At the PBEsol level, tetragonal ZrHfGe₂O₈ (I4̄m2) (-4.5% isotropic strain within the (001) plane) (remark: without LO-TO splitting) shows a maximum zone-center phonon frequency (no LO-TO splitting) of 975 cm-1.

At the MACE-MPA-0 (machine-learned potential) level, rhombohedral Pb₂SSe (R3̄m) (under 1 GPa) (remark: without LO-TO splitting) shows a maximum zone-center phonon frequency (no LO-TO splitting) of 184 cm-1.

At the PBE level, rhombohedral strontium nitride bromide (R3̄m) (in the unit cell of Sr₂NCl) (remark: without LO-TO splitting) shows a maximum zone-center phonon frequency (no LO-TO splitting) of 374 cm-1.

In the lab, ZnTe (zinc blende, F-43m) shows a highest zone-centre phonon of 177 cm⁻¹ (single crystal, 300 K, off-resonance Raman). At the r2SCAN level, ZnTe (P6422) (remark: without LO-TO splitting) shows a maximum zone-center phonon frequency (no LO-TO splitting) of 190 cm-1.

Experimentally, MoSSe (Janus 2H-type monolayer, P3m1) has a highest zone-centre phonon of 444 cm⁻¹ (monolayer, 10 K, Raman). According to GFN1-xTB (tight binding), hexagonal MoSSe (P6̄m2) (remark: doubtful: it relaxed to a cell whose proportions differ from the given one's by over 8%; without LO-TO splitting) has a maximum zone-center phonon frequency (no LO-TO splitting) of 390 cm-1.

At the PBE level, tetragonal Sn₃Au (P4/mmm) (remark: without LO-TO splitting) shows a maximum zone-center phonon frequency (no LO-TO splitting) of 146 cm-1.

According to MACE-MPA-0 (machine-learned potential), tetragonal MoZrN₂ (P4/mmm) (remark: without LO-TO splitting) has a maximum zone-center phonon frequency (no LO-TO splitting) of 419 cm-1.

According to PBE, rhombohedral In₂PAs (R3m) (remark: without LO-TO splitting) has a maximum zone-center phonon frequency (no LO-TO splitting) of 289 cm-1.